Computed values

Ni₂Nb (Cmcm), under biaxial strain of -0.8% in the (001) plane | HSE06 (remark: doubtful) | calculated band gap 0.00 eV
BeHgMnTe3 (Imm2) | PBEsol (remark: not the ground state) | formation energy -0.08 eV per atom
gurimite (V₂Ba₃O₈) | r²SCAN | lattice constant a 5.790 Å | lattice parameter c 21.34 Å | ρ 5.161 g/cm3 | mean nearest-neighbor separation 1.929 Å | shortest bond length from Ba to its first coordination sphere 2.615 Å | maximum first-shell Ba–neighbour separation r_max 2.953 Å [experimental value: a = 5.762, c = 21.287 Å (diffraction), density = 5.14 g/cm³]
Cd₂Sn₂Se₃Te (Pm), lattice parameters set to Zn₂Cd₂Se₃Te values | SevenNet-l3i5 (machine-learned potential) (remark: without LO-TO splitting) | highest-frequency Γ mode without LO–TO splitting 156 cm⁻¹
AuLa₂O₂ (I4/mmm) | PBEsol | cell volume per atom 20.5 Å³ per atom
Ti2VSi2 (P4/mbm), +1% uniaxial strain along [110], other dimensions held | r²SCAN | density of states within about 0.2 eV of the Fermi energy 0.502 states/eV per atom | strain energy 1.540 meV/atom | tension-positive uniaxial stress 3.282 GPa
SnHfSe₄ (Cmmm) | TM | formation energy -0.71 eV per atom
ZnInGaTe4 (I-4) | HSE06 | formation energy -0.50 eV per atom